Ti5O2 (space group C2/c) by r²SCAN → mean density of states in a window of roughly ±0.4 eV centred on E_F 0.601 states/eV per atom
Mg4YCu2 (space group R-3m) by rMS-RPBEl → mean density of states in a window of roughly ±0.4 eV centred on E_F 0.375 states/eV per atom
(010) CuAlSTe surface (space group Cc), 4.0 Å thick film by PBEsol+D3(BJ) (remark: doubtful: it includes the strain energy of another functional's geometry) → surface energy per unit area 0.7 J m-2
WCoNi2 (space group I4/mmm) by PBEsol → bulk modulus B 286 GPa
(110) In3P2Sb surface (space group Cmc2_1), 12.7 Å thick film by HISS+SOC → calculated lowest direct bandgap 1.768 eV
Sc6Zn5Si (space group Cmmm), (010) surface, 7.0 Å film by r²SCAN → ⟨d_NN⟩ 2.827 angstrom, geometric slab thickness excluding atomic radii 4.885 angstrom, minimum interatomic distance 2.809 angstrom
TiN3Cl3 (space group P-1) by r2SCAN+D3(BJ) → calculated widest band gap in the vicinity of the Fermi level 2.582 eV, calculated energy gap between occupied and unoccupied states 2.582 eV
YNiP (space group P6_3/mmc), Fe_Ni defect, 1 in every 12 substituted by HSE06 → substitution energy E_sub 1.7 eV
TiAl (space group P3m1), neutral Al_Ti defect (site 5 of 5), 40 atoms per supercell by r²SCAN → mean radial displacement of the defect's first coordination shell (positive outward) 0.005 angstrom, largest atomic shift in the host crystal 0.036 angstrom
Pd5ZnSe (space group P4/mmm), Cl_Se defect, 1 in every 4 substituted by MS0 (remark: doubtful: it includes the strain energy of another functional's geometry) → substitution energy E_sub 2.3 eV
(11-20) KHBr2 surface (space group P6_3/mmc), 12.8 Å thick film by HSEsol → calculated lowest direct bandgap 5.518 eV
GaAl2N3 (space group P4/nmm), P substituting for N (next to 5 Al and 1 Ga), 1 in 24 by evGW@r2SCAN → calculated widest band gap in the vicinity of the Fermi level 2.872 eV, calculated energy gap between occupied and unoccupied states 2.872 eV; vs experiment: GaAl2N3 (alloy, P63mc): band gap 4.87 eV (film, optical transmittance and reflectance)